compound  symmetry  theory  result  measured
SrOs4B4  P42/n  GGA-PBE  mass density 12.61 g/cm3; cohesive energy of the solid 6.92 eV per atom; D(E_F) 0.84 per eV per atom  -
barium lutetium zinc oxide BaLu2ZnO5  P4/mbm, tetragonal  r²SCAN  volume 13.1 A^3/atom  -
sodium lanthanum cobalt oxide NaLaCoO3  P4/mmm, tetragonal  r2SCAN+U  total magnetic moment per atom 0.18 μB/atom  -
lithium calcium manganese oxide LiCaMn6O8  Fm-3m, cubic  r²SCAN  largest atomic magnetic moment 4.08 μB; magnetization 0.66 T; absolute DOS spin polarization at E_F 25 %; FM stabilisation energy against the most favourable competing order -47 meV per magnetic atom  -
rubidium potassium cadmium fluoride Rb2KCdF5  P4/mmm, tetragonal  r²SCAN  ΔH_f -2.77 eV per atom  -
potassium silver copper oxide K2AgCuO4  Cmmm, orthorhombic  r2SCAN+rVV10  shear modulus of elasticity 29 GPa; Young's modulus 76 GPa  -
KNa3Sr2SnAs4  P63cm, hexagonal  r2SCAN+rVV10  total magnetic moment per atom 0.00 μB/atom  -
BiSF  P213, cubic  GGA-PBE  mass density 6.67 g/cm3; energy relative to the most stable decomposition products 38 meV/atom; cohesive energy of the solid 3.49 eV per atom  -
Rh-Cd-Pb compound Rh2CdPb2  P4/mbm, tetragonal  r²SCAN  mass density 12.31 g/cm3; cohesive energy of the solid 3.58 eV per atom; D(E_F) 0.53 per eV per atom  -
Heusler Pd2MnSb  Fm-3m  r²SCAN  volume 16.7 A^3/atom  volume = 16.48 Å³/atom (diffraction)
cesium potassium iridium fluoride Cs2KIrF6  Fm-3m, cubic  r²SCAN  total magnetic moment per atom 0.00 μB/atom  -
chromium vanadium sulfide Cr3VS4  P-1, triclinic  r²SCAN  volume 16.2 A^3/atom  -
lanthanum platinum iodide La2PtI2  P-3m1, trigonal  vdW-DF-cx  volume 34.5 A^3/atom  -
lead chromium selenide PbCr2Se4  P2/m, monoclinic  r²SCAN  mass density 6.15 g/cm3; cohesive energy of the solid 3.59 eV per atom; D(E_F) 0.015 per eV per atom  -
dysprosium rhodium telluride DyRhTe  F-43m, cubic  r²SCAN  ΔH_f -1.27 eV per atom  -
Nb-W-Mo compound NbWMo  Fmm2, orthorhombic  r²SCAN  mass density 12.57 g/cm3; cohesive energy of the solid 6.74 eV per atom; D(E_F) 0.48 per eV per atom  -